DFT results

Crystal	Symmetry	Case	Theory	Volume per atom [Å^3/atom]	experiment
Zr3AlC	Pm-3m	-	DFT-r2SCAN	18.5	-
cubic Co3Si	Pm-3m, #221	-0.75% biaxial strain in the (111) plane	DFT-HSE06	11.4	-
tetragonal Ga2AlP2As	I-4m2, #119	-1.5% biaxial strain in the (001) plane	PET-OMAD-S (machine-learned potential)	20.7	-
trigonal Zn7Rh2	P-31m, #162	-	optB88-vdW	14.2	-
trigonal Sc2S2Te	P-3m1, #164	-	DFT-PBEsol	22.1	-
ScNbO4	Cmc21	-	r²SCAN+rVV10	12.5	-
antifluorite lithium sulphide	Fm-3m, #225	-	mBEEF	14.8	volume 15.62 Å³/atom (diffraction)
Sr3AsBi	Pmmn	-	DFT-r2SCAN	36.5	-